DFT results

TASK gives a neutral zirconium-site vacancy in ZrMnLi2Se4 (P2/m) (simulation box of 32 atoms) (remark: not the ground state) an electronic density of states near the Fermi level (within about 0.4 eV) of 0.314 states/eV per atom, a DOS spin polarization near E_F of 82.11 %, a net spin magnetic moment per cell of 16 μB and a max. atomic spin moment m_s of 4.259 μB. PBEsol predicts that Zn4Cd2Mg2Te5Se3 (Pm) has a heat of formation of -0.57 eV/atom. HISS+SOC predicts that a 2D sheet of Al3GaN3Sb (P3m1) (2-layer-thick film) (remark: doubtful) has an electronic density of states near the Fermi level (within about 0.2 eV) of 0.097 states/eV per atom. PBEsol predicts that WMoHf4Si4 (P4/m) has a heat of formation of -0.80 eV/atom. r²SCAN predicts that a neutral niobium antisite on the tantalum site in IrNbTaTi (F-43m) (simulation box of 32 atoms) has an electronic density of states near the Fermi level (within about 0.4 eV) of 0.787 states/eV per atom. r2SCAN+D3(BJ) gives ReMo2Se6 (Cm) a V/N of 20.4 Å3/atom. HSE06 gives NbBa2N3 (C2/c) a calculated largest E_g near the Fermi energy of 2.934 eV and a calculated energy gap between occupied and unoccupied states of 2.934 eV. PBEsol gives TaTi2C2N (10-10) (P-3m1) (t_film = 5.3 Å) a specific surface energy of 3.81 J m-2. PBEsol gives ScYAsTe (R3m) a heat of formation of -1.44 eV/atom. rigid-ion Morse (force field) gives Sc4SiGe3O14 (P1) a G_Hill of 68.60 GPa, a Young's modulus (Voigt–Reuss–Hill average) of 176.5 GPa, an ω_max(Γ) of the simulation cell of 1087 1/cm, a mixing enthalpy with respect to P21/c Sc2Si2O7 and P21/c Sc2Ge2O7 of 3.562 meV per atom, a ν_VRH of 0.287 and a polycrystalline P-wave velocity of 7.569 km s⁻¹. PET-MAD-S 1.6 (machine-learned potential) gives substitutional bromine on the selenium site in W3NbS7Se (P3m1) (1 out of 4) (remark: doubtful: it includes the strain energy of another functional's geometry) an energy of substitution of -0.54 eV. DD-PBE0 gives NaNb3O8 (Ibam) a calculated largest E_g near the Fermi energy of 3.865 eV and a calculated energy gap between occupied and unoccupied states of 3.865 eV. r²SCAN predicts that Ni5Co (11-20) (P-6m2) (t_film = 4.9 Å) has an electronic density of states near the Fermi level (within about 0.2 eV) of 0.986 states/eV per atom, a DOS spin polarization near E_F of -65.80 % and a max. atomic spin moment m_s of 2.183 μB. MS0 predicts that a neutral Hf-on-Ta antisite (next to 4 Hf, 4 Si and 7 Ta) in HfTa3Si2 (Fmm2) (36-atom cell, from the pure elements) (remark: doubtful: it includes the strain energy of another functional's geometry) has a formation energy E_f of -0.36 eV. r²SCAN predicts that CrMgRbF6 (11-20) (P312) (t_film = 7.8 Å) has an electron affinity of 4.35 eV. mTASK gives scheelite-type ZrGeO4 a calculated largest E_g near the Fermi energy of 5.530 eV and a calculated energy gap between occupied and unoccupied states of 5.530 eV. HSE06 gives substitutional chlorine on the oxygen site in GaLaOS2 (Pbcm) (1 out of 8) a calculated largest E_g near the Fermi energy of 2.655 eV and a calculated energy gap between occupied and unoccupied states of 0.000 eV. As measured, undoped GaLaOS2 (Pbcm) has a band gap of 3.0 eV (diffuse reflectance). r²SCAN gives a neutral silver antisite on the magnesium site in ZnAg3Sc2Mg2 (P-4m2) (simulation box of 32 atoms) an average nearest-neighbor outward relaxation at the defect site of 0.012 Å and a greatest distance moved by any host atom of 0.063 Å. HSE06 gives a film, in (110) orientation, of Al3AuRu2 (thickness: approx. 11 Å, indexing: ordered cell, substitution: Mg for outermost Al) an electronic density of states near the Fermi level (within about 0.2 eV) of 0.404 states/eV per atom. r²SCAN gives substitutional chromium on the yttrium site in orthorhombic NiYO3 (1 out of 8) a length of lattice vector a of 5.469 Å, a lattice parameter b of 7.370 Å, a lattice parameter c of 5.141 Å and a ΔV_atom/V_atom of -1.298 %. r2SCAN+rVV10 predicts that La2AgSi (P21/m) has an electronic density of states near the Fermi level (within about 0.2 eV) of 0.973 states/eV per atom. PBEsol predicts that the (001) surface of CrAu8Ag2 (P-1) (15.1 Å film) (remark: not the ground state) has a specific surface energy of 1.28 J m-2. PBEsol predicts that substitutional tellurium on the copper site (site 1 of 2) in enargite-type Cu3SbS4 (1 out of 12) has an electronic density of states near the Fermi level (within about 0.4 eV) of 0.423 states/eV per atom. AM05 gives the (110) surface of BaCaAu2 (P4/mmm) (5.3 Å film) an electron work function of 1.51 eV.